First-principles data

compound & space group & case & theory & remark & result & experimental value \\
\hline
wolframite-type gallium tantalate & P2/c & +1% biaxial strain in the (010) plane & HSE06 hybrid DFT & doubtful & hole mass (harmonic mean over directions) 3.959 m_e & - \\
LiAgPb$_{2}$Cl$_{6}$ & R3 & - & HSE06 hybrid DFT & - & theoretical band gap 4.68 eV & - \\
Al8SiCN4S2 & Amm2 & - & DFT (PBEsol) & - & theoretical band gap 0.00 eV & - \\
K$_{2}$CdSnBr$_{6}$ & R3 & - & HSE06 hybrid DFT & - & energy of formation -1.34 eV/atom & - \\
C$_{3}$H$_{9}$Br$_{2}$IO & C2/c & - & HSE06 hybrid DFT & - & energy of formation -0.30 eV/atom & - \\
FeNi$_{9}$Zn$_{2}$ & P4/mmm & at 5 GPa & DFT (PBEsol) & - & net moment 0.50 μB/atom & - \\
HfTi$_{4}$MoSi$_{4}$ & P4/m & +1.2% uniaxial strain along [110] & r2SCAN meta-GGA & - & volume 15.4 Å³/atom & - \\
Fe$_{2}$WCSn & P4/mmm & +2% biaxial strain in the (001) plane & DFT-LDA & doubtful & magnetocrystalline anisotropy (positive for an easy axis) 0.091 meV/atom; magnetocrystalline anisotropy per volume (positive for an easy axis) 1.161 MJ/m³ & - \\
Nb$_{4}$ZrC$_{3}$ & P6$_{3}$/mmc & - & OFR2 & doubtful: it includes the strain energy of another functional's geometry & energy of formation -0.57 eV/atom & - \\
CSi7 & P-4m2 & +3% uniaxial strain along [110], other dimensions held & r2SCAN meta-GGA & - & density of states within about 0.2 eV of the Fermi level 0.021 states/eV per atom; energy relative to the unstrained cell 9.067 meV/atom; uniaxial stress, positive in tension 5.578 GPa & - \\
Ga2TeSe & P3m1 & - & PET-OMat-S+D3(BJ) (machine-learned potential) & without LO-TO splitting & top optical phonon 285 cm-1 & - \\
CsVCl$_{3}$ (cesium vanadium trichloride) & P6$_{3}$/mmc & - & MACE-MPA-0 (machine-learned potential) & - & energy of formation -1.65 eV/atom & - \\
L21 TiRu$_{2}$Al & - & - & SOGGA & - & elastic constant C44 107.5 GPa; Poisson's ratio (Hill average) 0.305; longitudinal speed of sound in a polycrystal 6.631 km/s; transverse speed of sound in a polycrystal 3.511 km/s; elastic Debye temperature 489.7 K & - \\
TaNb$_{5}$N$_{6}$ & R3 & - & DFT (PBEsol) & - & energy of formation -0.93 eV/atom & - \\
CsLiGeF6 & P312 & - & PBEsol+D3 & - & lowest optical phonon at the zone centre (negative if imaginary) 48.57 cm⁻¹ & - \\
Hf$_{2}$SnSe$_{6}$ & P$\bar{3}$1m & - & PET-OMat-S+D3(BJ) (machine-learned potential) & - & bulk modulus 38 GPa & - \\
ordered AlAs$_{0.75}$Sb$_{0.25}$ & P$\bar{4}$m2 & - & HSE06 hybrid DFT & - & onset of strong absorption (10 per μm) 3.220 eV; reflectance at 589 nm 27.19 %; refractive index at 589 nm 3.179; extinction coefficient at 589 nm 0.022; refractive index at 193 nm 1.589; extinction coefficient at 193 nm 2.856 & - \\
NaAuCl$_{4}$ & C2/c & - & SCAN & - & theoretical band gap 2.00 eV & - \\
Mn$_{4}$Co$_{3}$Ni & I4/mmm & - & HSE06 hybrid DFT & - & net moment 2.42 μB/atom & - \\
ordered In$_{0.25}$Al$_{0.75}$Sb$_{0.5}$As$_{0.5}$ & R3m & - & vdW-DF2 & - & volume 30.6 Å³/atom & - \\
Y$_{3}$CuSe$_{6}$ & P$\bar{1}$ & - & PBEsol+DMFT & - & largest lasting moment of a d shell in the paramagnet 0.014 μB; largest instantaneous moment of a d shell 0.348 μB; mass enhancement of the quasiparticles 1.001 & - \\
NiAs-type TiTe & P63/mmc & - & N12 & - & volume 19.7 Å³/atom & volume 20.34 Å³/atom (diffraction) \\
VPt$_{7}$Ge$_{2}$ & I4/mmm & - & r2SCAN meta-GGA & doubtful & energy of formation -0.48 eV/atom & - \\
Sc$_{4}$CAs$_{2}$ & I4/mmm & - & PET-OMat-S (machine-learned potential) & - & elastic constant C44 30.93 GPa; Poisson's ratio (Hill average) 0.275; longitudinal speed of sound in a polycrystal 5.962 km/s; transverse speed of sound in a polycrystal 3.321 km/s; elastic Debye temperature 414.0 K & - \\
LaZn$_{4}$Ga$_{2}$ & Cmmm & at 20 GPa & PBEsol+D3(BJ) & - & density of states within about 0.2 eV of the Fermi level 0.260 states/eV per atom & - \\
Ti$_{2}$TaCu & I4/mmm & - & PET-OMat-S (machine-learned potential) & - & energy of formation 0.00 eV/atom & - \\
CoPSe (cobalt phosphoselenide) & P2$_{1}$/c & - & r2SCAN meta-GGA & - & volume 14.9 Å³/atom & - \\
Pd4Si & P4/nmm & - & GAM & doubtful: it includes the strain energy of another functional's geometry & energy of formation -0.44 eV/atom & - \\
ordered AuAl$_{0.5}$Ga$_{0.5}$S$_{2}$ & I222 & - & PBEsol+D3 & doubtful: it relaxed to a cell whose proportions differ from the given one's by over 8% & volume 19.4 Å³/atom & - \\
α-oxygen & C2/m & started as C2/c & DFT-LDA & - & shear modulus (Hill average) 2.60 GPa; Young's modulus (Hill average) 7.08 GPa; largest spin moment on one atom 1.000 μB; energy relative to the C2/m structure 0.04 meV/atom; Poisson's ratio (Hill average) 0.359 & - \\
Ba5As3 & P63/mcm & - & r2SCAN meta-GGA & - & lattice constant a 9.507 Å; lattice constant c 7.752 Å; density 4.988 g/cm³; mean distance to the nearest neighbour 3.339 Å; shortest distance from As to its first shell of neighbours 3.280 Å; longest distance from As to its first shell of neighbours 3.516 Å & - \\
FeCoNi$_{4}$ & Pmmm & - & r2SCAN meta-GGA & - & density of states within about 0.2 eV of the Fermi level 0.759 states/eV per atom; spin polarisation near the Fermi level -63.58 %; largest spin moment on one atom 2.986 μB & - \\